Simulation summary

## Ge₇Sc₁₆Si₆ (P2/m)
r2SCAN meta-GGA results
computed band gap: 0.00 eV

## Tl₂Ag₃InTe₄ (thallium silver indium telluride) (Pmn2₁)
r²SCAN+rVV10 results
volume: 29.5 Å³ per atom

## Li₇GaSi₂ (lithium gallium silicide) (R3m)
r2SCAN meta-GGA results
density: 1.97 g/cm³
energy above competing phases: 65 meV/atom
cohesive energy: 2.55 eV/atom
states at Fermi level: 0.15 per eV per atom

## AgCoCrF6 (Pc)
a test of r²SCAN+U's magnetic order (no splitting calculated) results
mean altermagnetic splitting in HSE06: 0.000 eV

## CsCuCl₃ (cesium copper chloride) (C2/c)
r²SCANh results
band gap by r2SCANh: 2.10 eV
excess of the least direct gap over the band gap by r2SCANh: 0.02 eV
experiment: CsCuCl3 (perovskite): optical gap = 2.2 eV (film, direct, UV-Vis Tauc plot)

## BaTa2Se4 (Pmm2), no spin
r2SCAN meta-GGA results
bulk modulus: 69 GPa

## AgGaI₄ (silver gallium iodide) (P-42c)
r2SCAN meta-GGA results
formation energy: -0.52 eV per atom

## FFeO (C2)
r²SCAN+U results
magnetic moment: 0.00 μB per atom

## Er₂Rh₃Ga intermetallic (R-3m), element: H
r2SCAN meta-GGA results
mean binding energy of the H that fills it: 0.27 eV

## KNa₂CuO₂ (potassium sodium copper oxide) (I4mm)
DFT (PBE) results
bulk modulus: 38 GPa

## CaNi₂Ge₂ (calcium nickel germanide) (I4/mmm)
derived from the RPA on formation and cohesion (on PBEsol's orbitals) results
formation energy per Ca atom by the RPA: -2.52 eV

## ThZrO₄ (thorium zirconium oxide) (P2₁/c)
r2SCAN meta-GGA results
density: 8.14 g/cm³
energy above competing phases: 52 meV/atom
cohesive energy: 7.73 eV/atom

## V₃O₅ (vanadium oxide) (Cmcm)
r2SCAN meta-GGA results
largest atomic moment: 1.33 μB
magnetisation: 0.66 T
size of the spin polarisation at Fermi level: 100 %
lead of parallel spins over the best other order: 13 meV per magnetic atom
experiment: V3O5 (P2/c): ordered moment = 1.05 μB (for V, 1.5 K, neutron powder diffraction)

## RbNaCrO₄ (rubidium sodium chromium oxide) (Cc)
r2SCAN meta-GGA results
bulk modulus: 24 GPa

## FO₂Ti₂ (C2/c)
a test of r²SCAN+U's magnetic order (no splitting calculated) results
mean altermagnetic splitting in HSE06: 0.000 eV

## TaReTe (tantalum rhenium telluride) (F-43m)
r2SCAN meta-GGA results
bulk modulus: 190 GPa

## Y2IrSi3 (P6/mmm)
r2SCAN meta-GGA results
density: 6.51 g/cm³
energy above competing phases: -20 meV/atom
cohesive energy: 5.90 eV/atom
states at Fermi level: 0.38 per eV per atom

## K₃TaS₄ (potassium tantalum sulfide) (P-43m)
r²SCAN+rVV10 results
formation energy: -1.33 eV per atom

## Li₂NiN (lithium nickel nitride) (P6/mmm)
the RPA on formation and cohesion (on PBE's orbitals) results
formation energy by the RPA: -0.30 eV per atom
cohesive energy by the RPA: 3.23 eV per atom

## YBiI₆ (yttrium bismuth iodide) (P312)
HSE06 hybrid DFT results
computed least direct gap: 3.18 eV

## SrPd₂Pb₂ intermetallic (I4/mmm)
r2SCAN meta-GGA results
volume: 25.9 Å³ per atom

## CeMn₂Ga₂C (cerium manganese gallium carbide) (P4/mmm)
r2SCAN meta-GGA results
density: 7.09 g/cm³
energy above competing phases: 9 meV/atom
cohesive energy: 4.35 eV/atom
states at Fermi level: 0.59 per eV per atom

## B20 ReSi
r2SCAN meta-GGA results
formation energy: -0.29 eV per atom
experiment: formation enthalpy = -10.2 kcal/mol, or -0.221 eV/atom (cubic)

## CaRh₂Si₂ (calcium rhodium silicide) (I4/mmm)
r2SCAN meta-GGA results
magnetic moment: 0.00 μB per atom

## MgMn₂Cl₆ (magnesium manganese chloride) (Pnnm)
r²SCAN+U+rVV10 results
largest atomic moment: 4.49 μB
magnetisation: 0.00 T
lead of parallel spins over the best other order: -16 meV per magnetic atom

## CsLiLu₂Se₄ (cesium lithium lutetium selenide) (R-3m)
an optimally tuned hybrid with spin-orbit coupling results
computed band gap: 2.92 eV

## Cs₂HfTe₃ (cesium hafnium telluride) (Ima2)
DFT (PBE) results
magnetic moment: 0.00 μB per atom

## Cs₃AuSn₂Sb₂ (cesium gold tin antimonide) (Cmm2)
HSE06 hybrid DFT results
computed least direct gap: 1.67 eV

## CeCo₂Si₂ (cerium cobalt silicide) (I4/mmm)
DFT (PBE) results
bulk modulus: 140 GPa

## SrAl₂O₄ (strontium aluminum oxide) (I-4)
r2SCAN meta-GGA results
formation energy: -3.26 eV per atom
experiment: SrAl2O4 (P21): formation enthalpy = -2338.9 kJ/mol (298 K)

## NiMnO3 (P212121), transition: Néel
PBE force theorem results
Curie-Weiss temperature by the force theorem: -543 K

## Ac₂MgO₄ (actinium magnesium oxide) (I4/mmm)
r²SCAN+U+rVV10 results
volume: 15.9 Å³ per atom